Simulation summary

Al5O6(BO3) (Cmc21) | HSE06 | heat of formation -3.1 eV/atom
Cu2SiSe3 (Cc) | r²SCAN | heat of formation -0.4 eV/atom
GaNbO3 (C2/m) | HSE06 | heat of formation -2.1 eV/atom
triclinic In16Sc15PrS48 (P1, No. 1) | HSE06+D3 | heat of formation -1.4 eV/atom
trigonal Bi2Sr2S5 (P-3m1, No. 164) | r2SCAN+rVV10 | heat of formation -1.3 eV/atom
cubic Al2Mo3C (P4132, No. 213) | r²SCAN | heat of formation -0.2 eV/atom
rhombohedral Co3Mg2O8 (R-3m, No. 166) | r²SCAN | heat of formation -1.7 eV/atom
Tl2Ti4SbO4(PO4)5 (C2) | HSE06 | heat of formation -2.4 eV/atom
pyrochlore Y2Ge2O7 | r²SCAN | heat of formation -2.9 eV/atom
tetragonal Zn2CdMg28GeO32 (I4/mmm, No. 139) | r2SCANh | heat of formation -2.7 eV/atom
orthorhombic KGe3As3 (Pnma, No. 62) | r2SCAN+rVV10 | heat of formation -0.2 eV/atom
trigonal Fe5Ge (P-3m1, No. 164) | r²SCAN | heat of formation -0.1 eV/atom
hexagonal HgAu (P63/mmc, No. 194) | r²SCAN | heat of formation 0.0 eV/atom
tetragonal ordered AlSb0.5P0.5 (I-42d, No. 122) | r²SCAN | heat of formation -0.5 eV/atom
gamma AlTi | r2SCAN+rVV10 | heat of formation -0.4 eV/atom; vs experimental value: formation enthalpy = -72.7 kJ/mol
VNi6Ge (Fm-3m), no spin | r²SCAN | heat of formation -0.2 eV/atom
ZnBe2Se3 (Cc) | r2SCAN+rVV10 | heat of formation -0.9 eV/atom
orthorhombic Ni3Co7 (Amm2, No. 38) | r²SCAN | heat of formation 0.0 eV/atom
orthorhombic Co2FeDy2 (Immm, No. 71) | r²SCAN | heat of formation -0.1 eV/atom
orthorhombic CaKCl3 | r2SCAN+rVV10 | heat of formation -2.6 eV/atom; vs experimental value: formation enthalpy = -1244.3 kJ/mol (orthorhombic, 298 K)
hexagonal Ni6ErGe4 (P-6m2, No. 187) | r²SCAN | heat of formation -0.5 eV/atom
orthorhombic Pb3FeMn2 (Cmmm, No. 65) | r²SCAN | heat of formation 0.2 eV/atom
hexagonal Co7W (P-6m2, No. 187) | r²SCAN | heat of formation 0.2 eV/atom
BiScTe3 (R3m) | vdW-DF-cx | heat of formation -0.7 eV/atom